Compound & Space group & System & experimental value & Method & Remark & Result \\
\hline
rhombohedral Ba-Ir-Cu compound Ba$_{2}$IrCu & R3m, #160 & - & - & r2SCAN+D3(BJ) & - & mean density of states in a window of roughly ±0.2 eV centred on E$_{F}$ 0.466 states/eV per atom \\
tetragonal Cs$_{2}$SbOF$_{5}$ & I4mm, #107 & - & - & DFT-LDA & - & formation energy -2.49 eV atom⁻¹ \\
monoclinic indium orthoniobate & - & at 8 GPa & InNbO4 (P2/c) at ambient pressure: highest zone-centre phonon = 817 cm⁻¹ (powder, Raman spectroscopy) & CHGNet 0.3.0 (machine-learned potential) & without LO-TO splitting & highest phonon wavenumber at q = 0 (without LO–TO splitting) 744 1/cm \\
orthorhombic Ca$_{3}$SiO & Imma, #74 & uniaxial strain ε = -3.6% along [010] & unstrained Ca3SiO (Imma): band gap = 0.87 eV (powder, diffuse reflectance) & ωB97X & - & calculated E$_{g}$^dir 3.759 eV \\
hexagonal vanadium(IV) selenide & P6$_{3}$mc, #186 & - & - & rVV10+SOC & - & net magnetic moment μ 0.25 μB/atom \\
tetragonal calcium gold copper germanide CaAuCuGe$_{2}$ & I-4m2, #119 & - & - & SG4 & - & mean density of states in a window of roughly ±0.2 eV centred on E$_{F}$ 0.308 states/eV per atom \\
cubic Ba$_{2}$TiGeO$_{6}$ & Fm-3m, #225 & - & - & PET-OMat-S (machine-learned potential) & - & Hill-averaged shear modulus G$_{H}$ 99.07 GPa; VRH Young's modulus 245.5 GPa; C$_{11}$ 248.4 GPa; C$_{12}$ 110.8 GPa; C$_{44}$ 126.5 GPa; Poisson's ratio ν$_{H}$ in the Hill approximation 0.239 \\
rhombohedral Rb$_{3}$Sc$_{2}$AlSb$_{3}$H$_{3}$ & R3, #146 & - & - & DFT-LDA & - & mean atomic volume 27.3 Å^3/atom \\
hR24-tungsten triboride & - & - & - & r2SCAN meta-GGA & - & C$_{33}$ 477.5 GPa; C$_{44}$ 276.5 GPa; Poisson's ratio ν$_{H}$ in the Hill approximation 0.172; longitudinal acoustic velocity (polycrystalline average) 8.055 km s⁻¹; shear sound speed (polycrystalline) 5.069 km s⁻¹; elastic Debye temperature θ$_{D}$ 794.0 K \\
orthorhombic cesium platinum phosphide Cs$_{2}$PtP$_{2}$ & Cmcm, #63 & - & - & PET-OMAD-S (machine-learned potential) & without LO-TO splitting & highest phonon wavenumber at q = 0 (without LO–TO splitting) 497 1/cm \\
FeAuF6 & R-3 & on the lattice of RuAuF6 & - & r2SCAN meta-GGA & - & net magnetic moment μ 0.38 μB/atom \\
rhombohedral InGeTe$_{2}$ & R-3m, #166 & (0001) biaxial strain, ε = -1.5% & - & DFT (PBEsol) & - & out-of-plane strain normal to (0001) 1.888 % \\
monoclinic AlB$_{5}$P$_{5}$As & Pm, #6 & - & - & PET-OMat-S (machine-learned potential) & - & lowest Γ-point phonon frequency excluding acoustic modes (imaginary reported as negative) 81.48 1/cm \\
monoclinic Ru-Co-Ni compound Ru$_{2}$Co$_{2}$Ni & P2/m, #10 & - & - & r2SCAN meta-GGA & doubtful & shear sound speed (polycrystalline) 3.309 km s⁻¹; elastic Debye temperature θ$_{D}$ 478.8 K \\
rhombohedral potassium samarium selenide KSmSe$_{2}$ & R-3m, #166 & - & - & DFT (PBEsol) & - & mean density of states in a window of roughly ±0.2 eV centred on E$_{F}$ 2.286 states/eV per atom; mean magnitude of the group velocity on the Fermi surface 0.519 10⁵ m/s; electron spin polarization in an energy window around E$_{F}$ 99.98 %; maximum site-projected spin moment 5.310 Bohr magnetons \\
rhombohedral barium lutetium bismuth oxide Ba$_{2}$LuBiO$_{6}$ & R-3, #148 & - & - & r2SCAN meta-GGA & - & mean atomic volume 15.5 Å^3/atom \\